Simulation summary

When Ba2PtSb2 (space group C2/m) is calculated with r2SCAN+rVV10, the calculated Eg (with SOC) is 0.00 eV.
We ran DFT (r2SCAN) on RuIr₅Ga₄ intermetallic (space group P4/mmm, no. 123) and found that its optical reflectivity R at 450 nm is 50 %, its optical reflectivity R at 550 nm is 56 %, its optical reflectivity R at 633 nm is 62 % and its optical reflectivity R at 650 nm is 62 %.
Experiment gives LuOI (P4/nmm) a volume of 22.80 Å³/atom (293 K, diffraction). We ran r2SCAN+rVV10 on LuOI (space group P4/nmm) and found that its mean atomic volume is 22.5 Å³/atom.
When Na3Mg2RuO6 (space group C2/m) is calculated with DFT (r2SCAN), the second-order elastic constant C44 is 61.1 GPa, the second-order elastic constant C55 is 62.3 GPa, the second-order elastic constant C66 is 92.1 GPa, the second-order elastic constant C15 is -3.2 GPa, the second-order elastic constant C25 is 5.3 GPa and the second-order elastic constant C35 is 0.6 GPa.
When NaLiGe₂Cl₆ (space group R3, no. 146) is calculated with r2SCAN+rVV10 shifted to the HSE06 gap, the long-wavelength refractive index is 1.83, the ion-clamped dielectric constant is 3.35, the refractive index at 589 nm is 1.88, the static electronic birefringence is 0.024, the birefringence at 589 nm is 0.029 and the Abbe number (νd) is 24.
We ran DFT (r2SCAN) on Ni₅CuSi₃ (nickel copper silicide) (space group P6₃/mcm, no. 193) and found that its average Bader volume of Ni is 10.9 Å3, its average Bader volume of Cu is 10.1 Å3 and its average Bader volume of Si is 10.8 Å3.
When C30H40CoN6 (space group P-1) is calculated with r2SCAN+rVV10, the shortest N–H bond length is 1.02 Å, the shortest H–C bond length is 1.08 Å, the shortest N–C bond length is 1.16 Å, the NN C–C separation is 1.39 Å and the shortest N–Co bond length is 1.84 Å.
When Ac₂MgTiS₆ (actinium magnesium titanium sulfide) (space group C2/m, no. 12) is calculated with DFT (r2SCAN), the electron effective mass for density of states calculations is 1.8 m₀, the effective DOS Nc (T = 300 K) is 5.9e+19 cm⁻³, the energy of the next conduction band above the lowest one is 0.12 eV, the effective mass of a hole (m*h) is 0.55 m₀, the mh* (DOS) is 0.77 m₀ and the NV (300 K) is 1.7e+19 cm⁻³.